Calculated properties

Calculations on Bi substituting for Si (site 2 of 2) in GeSi5N8 (space group I-4) (1 in 20) with HSE06@PBE yield a calculated largest energy gap near the Fermi level of 2.165 eV, a calculated HOMO-LUMO gap of 1.149 eV, a total magnetic moment per cell of 1 μ_B and a largest atomic spin magnetic moment of 0.132 μ_B.

Calculations on α-quartz SiO₂ (space group #152) with HSE06@PBE yield a calculated largest energy gap near the Fermi level of 7.693 eV and a calculated HOMO-LUMO gap of 7.693 eV. Measurements on SiO2 (P3121) find a band gap of 8.9 eV (hexagonal, direct).

With r2SCAN meta-GGA, we obtain for neutral antisite P on the In sublattice in Al1 Ga2 In1 P4 (space group #38) (32-atom simulation cell) a calculated largest energy gap near the Fermi level of 0.909 eV and a calculated HOMO-LUMO gap of 0.241 eV.

With DFT-LDA, we obtain for substitutional Cd on the Ga site (site 1 of 2) in Ga2 N3 Sc1 (space group #186) (Cd doping level: 25%) a calculated largest energy gap near the Fermi level of 0.498 eV and a calculated HOMO-LUMO gap of 0.000 eV.

Calculations on the neutral Cr vacancy in Br3 Cr1 (space group #148) (32-atom simulation cell) with rev-vdW-DF2 yield a calculated largest energy gap near the Fermi level of 1.114 eV and a calculated HOMO-LUMO gap of 0.054 eV. Measurements on undoped Br3 Cr1 (R-3) find an optical gap of 1.48 eV (1.6 K, photoluminescence).

Calculations on Cd2 Hf1 O6 Zr1 (space group #146) with HSE03 yield a calculated largest energy gap near the Fermi level of 3.600 eV and a calculated HOMO-LUMO gap of 3.600 eV.

Calculations on Mn1 S1 (space group #166) with PBE0 yield a calculated largest energy gap near the Fermi level of 3.524 eV, a calculated HOMO-LUMO gap of 3.524 eV and a largest atomic spin magnetic moment of 4.384 μ_B. When Mn1 S1 (α, Fm-3m) is measured, the ordered moment is 5 μB (for Mn, 4.2 K).

With HSE06@PBE, we obtain for substitutional Au on the Cd site in Cd1 Cs1 F3 (space group #166) (+3% biaxial strain in the (111) plane (indexed on the ordered cell), 25% Au doping) (remark: doubtful) a calculated largest energy gap near the Fermi level of 2.379 eV.

Calculations on beta-Si₃N₄ (space group #176) with HSE06 hybrid DFT yield a calculated largest energy gap near the Fermi level of 5.717 eV and a calculated HOMO-LUMO gap of 5.717 eV. As measured, Si3N4 (amorphous) has a band gap of 5.0 eV (approximate value).

Calculations on a neutral Nb interstitial in Y2TaNbO8 (space group C2) (24-atom cell) with PBE0@PBE yield a calculated largest energy gap near the Fermi level of 3.057 eV, a calculated HOMO-LUMO gap of 1.878 eV, a total magnetic moment per cell of 1 μ_B and a largest atomic spin magnetic moment of 0.299 μ_B.

With WC, we obtain for Hf substituting for Sc in ScAlO3 perovskite (space group Pnma) (1 in 8) a calculated largest energy gap near the Fermi level of 4.789 eV and a calculated HOMO-LUMO gap of 0.000 eV.

With HSE06 hybrid DFT, we obtain for Mo1 S1 Se1 (space group #187) a calculated largest energy gap near the Fermi level of 0.974 eV and a calculated HOMO-LUMO gap of 0.974 eV. In the lab, Mo1 S1 Se1 (P3m1) shows an optical gap of 1.68 eV (film, 1 layer, photoluminescence).

Calculations on As substituting for S in marcasite FeS2 (space group Pnnm) (1 in 16) with r2SCAN meta-GGA yield a calculated largest energy gap near the Fermi level of 0.851 eV and a calculated HOMO-LUMO gap of 0.000 eV.

With DFT (PBEsol), we obtain for Hf1 O4 Ti1 (space group #12) a calculated largest energy gap near the Fermi level of 2.712 eV and a calculated HOMO-LUMO gap of 2.712 eV. As measured, Hf1 O4 Ti1 (orthorhombic, Pbcn) has an optical gap of 3.42 eV (film, as deposited, indirect allowed transition, XPS Hf:Ti 0.48:0.52, optical absorption).

With r2SCAN+D3(BJ)-ATM, we obtain for substitutional Hg on the Sc site (6-fold site) in Ga1 O3 Sc1 (space group #8) (substitution level 1/6) a calculated largest energy gap near the Fermi level of 2.713 eV and a calculated HOMO-LUMO gap of 0.286 eV.

With HSE06@PBE, we obtain for a neutral In-on-Ga antisite (site 2 of 2) in InGa2Al3N6 (space group Cm) (36-atom cell) a calculated largest energy gap near the Fermi level of 3.129 eV and a calculated HOMO-LUMO gap of 3.129 eV.